Compound	Space group	System	Theory	Remark	Static dielectric constant	experiment
LuLi2O6Cl	R-3, #148	at 8 GPa	GGA-PBEsol	-	15.3	-
CaRb2F4	I4/mmm, #139	-	r²SCAN+D3(BJ)	-	11.0	-
scheelite-type WBaO4	-	at 6 GPa	r²SCAN	-	8.6	WBaO4 (scheelite, I41/a) at ambient pressure: static permittivity = 8.1 (ceramic, microwave frequency)
BiBaK	F-43m, #216	-	GGA-PBEsol	doubtful	10.3	-
PtRbO6Cl	P312, #149	-0.5% uniaxial strain along [0001]	r²SCAN	-	8.3	-
ZnNa2SiS2Se2	Fmm2, #42	+1.2% biaxial strain in the (010) plane	r²SCAN	-	7.4	-
Lu2C3N6	R-3c, #167	-0.8% uniaxial strain along [1-100]	GGA-PBEsol	-	8.9	-
Al2Cd2CaSe6	P1, #1	on the lattice of CaMg2Al2Se6	GGA-PBEsol	-	10.0	-
InCsO2	R-3m, #166	-	GGA-PBEsol	-	14.6	-
RaCaBr4	C2/m	-	GGA-PBEsol	-	15.5	-
BaCF	C2/m, #12	-1.2% biaxial strain in the (001) plane	GGA-PBEsol	-	8.8	-
Ta2SrO6	C2/m, #12	-	r²SCAN	-	12.2	Ta2SrO6 (phase not stated): static permittivity = 110
GeSi3C4	P-4m2, #115	+3% uniaxial strain along [001]	GGA-PBEsol	-	10.7	-
AgBC4N4	P-43m, #215	+1.5% uniaxial strain along [111]	GGA-PBEsol	-	3.0	-
SrMgC2O6	R-3	-2% biaxial strain in the (0001) plane	r²SCAN	-	8.5	-
ScGaZnO4	R3m	+1.5% biaxial strain in the (0001) plane, other dimensions held	GGA-PBEsol	-	17.7	-
Al2SiSe	I-42d, #122	-	r²SCAN	-	11.8	-
Al2BiScO6	R3, #146	-	GGA-PBEsol	-	27.8	-
Mg3Zn4S5Se2	R3m	-	GGA-PBEsol	-	8.4	-
AgGaSe2O8	C2/m	-1% biaxial strain in the (001) plane	r²SCAN+D3(BJ)-ATM	-	8.5	-
TaPO5	P4/nmm, #129	-	r²SCAN+D3(BJ)	-	11.7	-
GaAgSe2	P42/m, #84	-	GGA-PBEsol	-	6.8	GaAgSe2 (I-42d): static permittivity = 9.05 (in the basal plane)
Al2CO	P-4m2, #115	-	GGA-PBEsol	doubtful	11.6	-
BeK2Cs2As2	R-3m, #166	-	GGA-PBEsol	doubtful	9.0	-
HfSrO3	Cmcm, #63	+3% biaxial strain in the (010) plane	r²SCAN	-	86.6	unstrained HfSrO3 (orthorhombic perovskite, Pnma): static permittivity = 26.2 (300 K, parallel-plate capacitance)
TaCa2KO5	Immm, #71	-	GGA-PBEsol	-	24.8	-
AlLuO3	P21/m, #11	-	GGA-PBEsol	-	9.1	AlLuO3 (hexagonal): static permittivity = 10 (film, accumulation capacitance)
AgKF2	P63/mmc, #194	-1.5% biaxial strain in the (11-20) plane	r²SCAN+D3(BJ)	-	7.0	-
AlInPSb	Cm, #8	-	GGA-PBEsol	doubtful	14.6	-
LaYTa2O8	P2	-2.4% biaxial strain in the (001) plane	r²SCAN	-	15.6	-
NaAgF2	P21/m	-1% uniaxial strain along [100]	r²SCAN+D3(BJ)	-	8.8	-
Na3TaSe3S	Cm	-	GGA-PBEsol	-	6.6	-